First-principles data

Within r2SCAN, TaGeSi [Cm, #8] is found to have an average volume per atom of 15.3 Å3/atom. Li₂BaMgAsPO₈ [P3, #143] was studied in PBEsol+D3, where its average volume per atom equals 11.4 Å3/atom. W₂MoGe₆ [C222, #21] was studied in PW91, where its average volume per atom equals 15.6 Å3/atom. Within rev-vdW-DF2, 1T-CoTe₂ is found to have an average volume per atom of 22.4 Å3/atom. In the lab, CoTe2 (Pnnm) shows a volume of 21.60 Å³/atom (diffraction). Within PET-MAD-S 1.6 (machine-learned potential), GeC₃Si₁₂ [I4̄m2, #119] is found to have an average volume per atom of 16.1 Å3/atom. NbMoS₄ [Cm, #8] was studied in PBE+D3(BJ), where its average volume per atom equals 17.6 Å3/atom. Ta₃CN₂ [R32, #155] was studied in PBEsol, where its average volume per atom equals 10.8 Å3/atom. ilmenite-type CaSnO₃ was studied in PBEsol, where its average volume per atom equals 13.3 Å3/atom. In the lab, it shows a volume of 13.29 Å³/atom (diffraction). Cd₂AsI [P3m1, #156] was studied in PET-OMAD-S+D3(BJ) (machine-learned potential), where its average volume per atom equals 31.1 Å3/atom. Within PET-MAD-S 1.6 (machine-learned potential), LiSn2As2 [C2/m] is found to have an average volume per atom of 23.5 Å3/atom. Fe₄Co [I4/m, #87] was studied in PET-OMat-S (machine-learned potential), where its average volume per atom equals 11.5 Å3/atom. brookite TiO2 [Pbca] was studied in r2SCAN, where its average volume per atom equals 10.7 Å3/atom. In the lab, TiO2 (Pbca) shows a volume of 10.72 Å³/atom (diffraction). Pb2TeSe [P4/mmm] was studied in PET-OMAD-S (machine-learned potential), where its average volume per atom equals 31.1 Å3/atom. Within SevenNet-l3i5 (machine-learned potential), ordered Mg₀.₂₅Cd₀.₇₅O [Pm3̄m, #221] is found to have an average volume per atom of 12.9 Å3/atom. Within PET-OMAD-S (machine-learned potential), GaAl₂P₃ [I4̄m2, #119] is found to have an average volume per atom of 20.3 Å3/atom. PdNiSi₂ [Pmc2₁, #26] was studied in PET-OMat-S (machine-learned potential), where its average volume per atom equals 13.5 Å3/atom. CsSrBr₃ [Pnma, #62] was studied in PET-OMAD-S (machine-learned potential), where its average volume per atom equals 39.4 Å3/atom. Within PBEsol, FeNiB₂ [Pmc2₁, #26] is found to have an average volume per atom of 7.7 Å3/atom. Within PET-OMAD-S (machine-learned potential), HgZnSnSeS₃ [P1, #1] is found to have an average volume per atom of 24.5 Å3/atom. Within PET-OMAD-S (machine-learned potential), HfN [P63/mmc] is found to have an average volume per atom of 11.3 Å3/atom. In the lab, HfN (Fm-3m) shows a volume of 11.53 Å³/atom (diffraction). Within MACE-MPA-0 (machine-learned potential), CdMg₅O₆ [R3, #146] is found to have an average volume per atom of 12.8 Å3/atom. Within PBE, ordered PdGe₀.₅Si₀.₅ [Pmc2₁, #26] is found to have an average volume per atom of 15.8 Å3/atom. LaYO₃ [P2/m, #10] was studied in SCAN, where its average volume per atom equals 14.9 Å3/atom. Within PBE+D3(BJ), RbMgCl₃ [P6₃/mmc, #194] is found to have an average volume per atom of 26.6 Å3/atom. Within LDA, RuIr₅ [C2/m, #12] is found to have an average volume per atom of 13.7 Å3/atom. ordered MgAl₀.₅In₀.₅ [P2/m, #10] was studied in r2SCAN, where its average volume per atom equals 21.3 Å3/atom. Within PBE, ordered Sn₀.₅Ge₀.₅Sb₂Te₄ [P2/m, #10] is found to have an average volume per atom of 31.2 Å3/atom. Within PBE, rock salt PbTe is found to have an average volume per atom of 35.2 Å3/atom. In the lab, it shows a volume of 33.60 Å³/atom (diffraction). Within SevenNet-0 (machine-learned potential), cubic perovskite SrTiO₃ is found to have an average volume per atom of 12.3 Å3/atom. As measured, it has a volume of 11.91 Å³/atom (diffraction). heazlewoodite (Ni₃S₂) was studied in MACE-MPA-0 (machine-learned potential), where its average volume per atom equals 13.4 Å3/atom. When it is measured, the volume is 13.50 Å³/atom (diffraction). Within PBE, Ge [Cmcm, #63] is found to have an average volume per atom of 24.0 Å3/atom. Experiment gives Ge (Fd-3m) a volume of 22.63 Å³/atom (diffraction). In2SSe2 [Cm] was studied in PET-OMAD-S+D3(BJ) (machine-learned potential), where its average volume per atom equals 23.3 Å3/atom.